formula & space group & system & measured & method & remark & result \\
\hline
orthorhombic Ti & Fddd & - & - & rev-vdW-DF2 & - & D(E) averaged from about 0.2 eV below to about 0.2 eV above E$_{F}$ 2.106 states/eV per atom; mean Fermi velocity ⟨v$_{F}$⟩ 2.321 10⁵ m/s \\
tetragonal AuF$_{5}$Rb$_{2}$ & P4/mmm & - & - & DFT-r2SCAN & - & mean atomic volume 21 Å³/atom \\
Sn2SSeTe2 & P3m1 & - & - & r2SCAN+D3(BJ) & - & E$_{form}$ -0.3 eV atom⁻¹ \\
orthorhombic O$_{2}$Sr & Cmcm & biaxially strained by +2% in the (001) plane & - & DFT-PBEsol & - & strain energy per atom 5.262 meV per atom; mean in-plane stress σ$_{∥}$ (positive = tensile) 2.326 GPa \\
CuAlI4 & I-4 & - & - & DFT-r2SCAN & - & mean atomic volume 38 Å³/atom \\
MgYSn2 & P4/mmm & - & - & PET-OMat-S (machine-learned potential) & - & stiffness matrix element C44 23.86 GPa; VRH Poisson's ratio 0.316; polycrystalline longitudinal sound velocity 3.875 km/s; v$_{t}$ (polycrystal) 2.011 km/s; Debye temperature derived from elastic moduli 229.5 K \\
tetragonal AuLiLu$_{2}$O$_{2}$Te$_{2}$ & P$\bar{4}$m2 & - & - & DFT-PBEsol & - & stiffness matrix element C33 110.2 GPa; stiffness matrix element C44 27.14 GPa; VRH Poisson's ratio 0.298; polycrystalline longitudinal sound velocity 3.658 km/s; v$_{t}$ (polycrystal) 1.962 km/s; Debye temperature derived from elastic moduli 246.4 K \\
MgZn2O3 & I-4m2 & -2% biaxial strain in the (001) plane & - & DFT-r2SCAN & - & mean atomic volume 12 Å³/atom \\
monoclinic HKS & P2$_{1}$/m & - & - & HSE12 & without LO-TO splitting & maximum zone-center phonon frequency (no LO-TO splitting) 2700 cm⁻¹ \\
tetragonal P$_{2}$Ru$_{2}$Y & I4/mmm & - & - & BEEF-vdW & - & D(E) averaged from about 0.2 eV below to about 0.2 eV above E$_{F}$ 0.399 states/eV per atom \\
MgSe & R3m & +2% uniaxial strain along [1-100] & - & PBEsol+D3(BJ) & - & mean atomic volume 26 Å³/atom \\
cubic Al$_{3}$Co$_{5}$ & Im$\bar{3}$m & - & - & EAM (force field) & - & Voigt–Reuss–Hill shear modulus 48.05 GPa; Young's modulus E in the Hill approximation 130.9 GPa; stiffness matrix element C11 182.6 GPa; stiffness matrix element C12 145.5 GPa; stiffness matrix element C44 88.96 GPa; VRH Poisson's ratio 0.362 \\
orthorhombic AgCa$_{2}$In$_{4}$Pt & Amm2 & - & - & SG4 & - & D(E) averaged from about 0.4 eV below to about 0.4 eV above E$_{F}$ 0.382 states/eV per atom \\
CuYCl4 & I-4 & - & - & DFT-PBEsol & doubtful: it relaxed to a cell whose proportions differ from the given one's by over 8% & E$_{form}$ -1.6 eV atom⁻¹ \\
NdSeF & Cmme & on the lattice of NdTeF & - & DFT-r2SCAN & - & magnetic moment 0.0 μ_B/atom \\
orthorhombic CsH$_{2}$I & Pmmn & biaxially strained by +2.4% in the (001) plane & - & evGW@r2SCAN & - & theoretical band gap E$_{g}$ 7.9 eV \\
monoclinic CNTa$_{4}$ & C2/m & - & - & DFT-r2SCAN & without LO-TO splitting & maximum zone-center phonon frequency (no LO-TO splitting) 661 cm⁻¹ \\
tetragonal Hg$_{2}$STe & P$\bar{4}$m2 & - & - & DFT-HSE06 & - & theoretical band gap E$_{g}$ 0.0 eV \\
trigonal HgMg$_{5}$O$_{6}$ & P$\bar{3}$m1 & - & - & DFT-PBEsol & - & electron effective mass 0.48 m_e \\
Al2ZnGeN4 & I-4 & - & - & DFT-r2SCAN & without LO-TO splitting & maximum zone-center phonon frequency (no LO-TO splitting) 738 cm⁻¹ \\
orthorhombic NbPt$_{2}$ & Immm & uniaxial [010] strain of +1% & - & DFT-r2SCAN & - & frequency of the lowest Γ-point optical mode (negative values denote imaginary frequencies) 102.5 cm⁻¹ \\
trigonal Ga$_{2}$GeO$_{6}$Zn & P$\bar{3}$m1 & - & - & rVV10 & - & stiffness matrix element C44 27.27 GPa; VRH Poisson's ratio 0.286 \\
KYS2 & R-3m & - & volume 25.54 Å³/atom (293 K, diffraction) & DFT-PBEsol & - & mean atomic volume 25 Å³/atom \\
monoclinic Cd$_{3}$N$_{2}$ & C2/m & lattice parameters set to Ca$_{3}$N$_{2}$ values & - & DFT-r2SCAN & - & frequency of the lowest Γ-point optical mode (negative values denote imaginary frequencies) -103.7 cm⁻¹ \\
RbTcF6 & Fm-3m & +3% biaxial strain in the (110) plane & - & DFT-PBEsol & doubtful: the average over energy may be far from the value at the Fermi level itself, and can even change the other way & D(E) averaged from about 0.2 eV below to about 0.2 eV above E$_{F}$ 2.074 states/eV per atom \\
K2AgF3 & Immm & - & - & DFT-PBEsol & - & electron effective mass 0.57 m_e \\
trigonal Cd$_{4}$Se$_{5}$TeZn$_{2}$ & P3m1 & external pressure of 0.5 GPa & - & DFT-PBEsol & without LO-TO splitting & maximum zone-center phonon frequency (no LO-TO splitting) 219 cm⁻¹ \\
orthorhombic Al$_{2}$NP & Pmc2$_{1}$ & uniaxial [010] strain of -4.5% & - & DFT-r2SCAN & - & strain energy per atom 17.69 meV per atom; uniaxial normal stress (compression negative) -8.278 GPa \\
hexagonal AsCMoTi & P$\bar{6}$m2 & lattice parameters set to TiNbCAs values & - & DFT-r2SCAN & - & D(E) averaged from about 0.2 eV below to about 0.2 eV above E$_{F}$ 0.430 states/eV per atom \\
Ac4N2SeO2 & C2/m & - & - & MACE-MPA-0 (machine-learned potential) & - & mean atomic volume 26 Å³/atom \\
tetragonal Al$_{3}$CuRh$_{2}$ & P4/mmm & - & - & DFT-PBEsol & - & mean atomic volume 13 Å³/atom \\
Al2Hf2O7 & C2/m & - & - & BLYP & - & orientationally averaged effective hole mass (harmonic average) 1.702 m_e \\